DFT results

HISS run on ZnRh2Ba2 in R-3m, rhombohedral, biaxially strained by -2.4% in the (0001) plane finished: average volume per atom = 32.1 Å³ per atom
PET-OMat-S+D3(BJ) (machine-learned potential) run on PtO2 in P63mc, hexagonal, biaxially strained by +1% in the (0001) plane finished: average volume per atom = 12.1 Å³ per atom
HISS+SOC run on AlGa3P3As in R3m, rhombohedral finished: average volume per atom = 20.6 Å³ per atom
LDA run on Al2Ti6N in P-3m1, trigonal finished: average volume per atom = 14.3 Å³ per atom
LDA run on Pt5Mo in P-62m, hexagonal finished: average volume per atom = 14.8 Å³ per atom
MACE-MPA-0 (machine-learned potential) run on HgBe3Te4 in P-43m, cubic finished: average volume per atom = 26.0 Å³ per atom
GGA-PBEsol run on RbMgH2F in P4/mmm, +0.75% uniaxial strain along [110] finished: average volume per atom = 13.5 Å³ per atom
r2SCAN-L run on HfSrO3 in Cmcm, orthorhombic finished: average volume per atom = 13.4 Å³ per atom
PET-OMAD-S (machine-learned potential) run on CaInSe2 in P4/mmm finished: average volume per atom = 25.0 Å³ per atom
HSE06+D3(BJ) run on Sn2ZrSe4Te2 in P3m1, trigonal finished: average volume per atom = 25.9 Å³ per atom
GGA-PBEsol run on Tl3KCs2I6 in Cm, monoclinic finished: average volume per atom = 45.8 Å³ per atom
PET-OMat-S (machine-learned potential) run on InCuHf in P63mc, hexagonal finished: average volume per atom = 18.8 Å³ per atom
r2SCAN-L run on SrAg2GaSi in I4mm finished: average volume per atom = 21.2 Å³ per atom
GGA-PBEsol run on AlGa2AsSb2 in P3m1, trigonal, +2.25% uniaxial strain parallel to [0001] finished: average volume per atom = 27.2 Å³ per atom
r2SCAN+rVV10 run on Pd2RhAl in P4/mmm finished: average volume per atom = 14.1 Å³ per atom
PET-MAD-S 1.6 (machine-learned potential) run on K2CaH3F in Immm, -1% biaxial strain in the (001) plane finished: average volume per atom = 19.2 Å³ per atom
HSE06 run on monoclinic WO3 in P21/c, monoclinic, -3% uniaxial strain parallel to [100] finished: average volume per atom = 13.6 Å³ per atom [measured: unstrained WO3 (P21/c): volume = 13.24 Å³/atom (diffraction)]
HSE06 run on Sc3Pb in Pm-3m finished: average volume per atom = 23.8 Å³ per atom
AM05 run on TiWSi2 in P4mm, tetragonal finished: average volume per atom = 14.1 Å³ per atom
r²SCAN run on Mg2CaP2 in P-3m1, trigonal finished: average volume per atom = 21.5 Å³ per atom
OFR2 run on Ti4C in Pm-3m, cubic finished: average volume per atom = 14.9 Å³ per atom
AM05 run on Ga2Se2Te in I41md, +0.5% uniaxial strain along [001] finished: average volume per atom = 29.1 Å³ per atom [measured: unstrained Ga2Se2Te (I41md): volume = 28.26 Å³/atom (diffraction)]
r²SCAN run on Al4Ga3Sr2Si in P-4m2, tetragonal finished: average volume per atom = 21.1 Å³ per atom
GGA-PBEsol run on Sr2SiO4 in I4/mmm, tetragonal finished: average volume per atom = 11.9 Å³ per atom